Calculated properties

Formula  Symmetry  experimental value  Functional  Result
sillenite-type Bi12GeO20  -  a = 10.146 Å (cubic, 298 K)  BEEF-vdW  unit-cell edge length a 10.392 Å
ZnIn2Te4  I-4  a = 6.12 Å (x-ray diffraction)  revPBE+D3  unit-cell edge length a 6.095 Å; c-axis lattice parameter 12.172 Å
Heusler Ni2NbGa  Fm-3m  a = 5.956 Å (experimental value quoted from Waki et al.)  vdW-DF3-opt2  unit-cell edge length a 5.951 Å
B2 NiAl  Pm-3m  a = 2.886 Å (CsCl type (B2))  r2SCAN0  unit-cell edge length a 2.846 Å
cubic dimagnesium silicide  -  a = 6.338 Å (antifluorite, 298 K)  SCAN  unit-cell edge length a 6.314 Å
rutile nickelous fluoride  -  a = 4.65, c = 3.084 Å (diffraction)  r2SCAN+D4  unit-cell edge length a 4.636 Å; c-axis lattice parameter 3.057 Å
β-disilver telluride  -  a = 8.162, b = 4.467, c = 8.973 Å (monoclinic beta phase, P21/c setting, on the paper's own axes)  DFT-r2SCAN  unit-cell edge length a 8.003 Å; b lattice parameter 4.496 Å; c-axis lattice parameter 9.062 Å; angle between the a and c axes 121.97 degrees
C  Fd-3m  a = 3.567 Å (diamond, natural diamond)  DFT (LDA)  unit-cell edge length a 3.532 Å